Computed values

- tetragonal zinc tin oxide ZnSn3O4 (I4mm): r2SCAN+D3(BJ) (remark: doubtful: the k-points may have missed a band edge, or a crossing of bands) calculated Eg (direct) 2.223 eV
- monoclinic ordered Ta1.5Nb1.5Br8 (Cm), +1% (001) biaxial strain, out-of-plane dimension fixed: rev-vdW-DF2 total energy per atom referenced to zero strain 2.053 meV per atom, ⟨σ∥⟩ (tension positive) 1.253 GPa
- hexagonal MoSeTe (P-6m2): optB88-vdW mh* (harmonic average over directions) 1.049 m0, VRH shear modulus G 30.49 GPa, E_Hill 76.53 GPa, elastic modulus C11 148.8 GPa, elastic modulus C12 44.16 GPa
- magnesium tin oxide MgSn2O3, 2D form, +1% uniaxial strain along the shortest lattice vector: r2SCAN total energy per atom referenced to zero strain 0.868 meV per atom, σ2D (uniaxial, tensile positive) 0.895 N/m
- monoclinic FePS3 (C2/m), -2.4% (001) biaxial strain: HSE06 (remark: not the ground state) calculated Eg (direct) 2.694 eV, maximum spin magnetic moment on a single atom 3.484 Bohr magnetons [experiment: unstrained FePS3 (monoclinic layered, C2/m): ordered moment 4.52 μB (single crystal, for Fe, 2 K, single-crystal neutron diffraction)]
- trigonal hafnium niobium aluminum carbide HfNbAlC (P-3m1), uniaxially strained by -1.5% along [0001]: PBEsol average volume per atom 15.2 Å³/atom
- trigonal magnesium zinc sulfide MgZn2S3 (P3m1): PBEsol+D3 me* 0.19 m0
- monoclinic palladium nickel silicide PdNiSi2 (P21/m), -1.5% (001) biaxial strain: PBEsol largest Si–ligand distance in the first coordination shell 2.720 Å, strain perpendicular to the (001) plane 1.182 %
- rhombohedral ordered In0.5Al0.5As0.5Sb0.5 (R3m): SCAN calculated Eg (direct) 0.279 eV
- β-Sn, +3% (001) biaxial strain: TPSS (remark: doubtful) total energy per atom referenced to zero strain 14.87 meV per atom
- cubic nickel cadmium nitride Ni3CdN (Pm-3m): r2SCAN E_form -0.12 eV per atom
- fcc Cd: PBEsol (remark: doubtful) mean nearest-neighbour (NN) spacing 3.100 Å, mean distance d_avg of the 12 nearest atoms from the Cd site 3.100 Å
- monoclinic hafnium tantalum niobium nitride HfTaNbN3 (P21/m), uniaxially strained by -0.8% along [100]: WC density of states within about 0.4 eV of the Fermi energy 0.298 states/eV per atom
- orthorhombic lead titanium vanadium selenide Pb2TiVSe6 (Pmm2): r2SCAN net magnetization 0.11 Bohr magnetons per atom
- Zn2STe (P-4m2), -2.25% biaxial strain in the (110) plane, other dimensions held: rev-vdW-DF2 me* 0.11 m0
- orthorhombic titanium molybdenum nitride TiMoN2 (Pmm2): MACE-MPA-0 (machine-learned potential) lowest zone-center optical phonon frequency (negative if imaginary) 195.2 cm^-1